First-principles data

Formula & Symmetry & Case & Theory & Result & lab value \\
\hline
BaZnSbF & P4/nmm & - & GGA-PBEsol & volume 23.4 Å³/atom & volume = 24.08 Å³/atom (293 K, diffraction) \\
NiPtAuZn & P4/mmm & 2 + 2 superlattice & r²SCAN & formation energy -0.24 eV/atom & - \\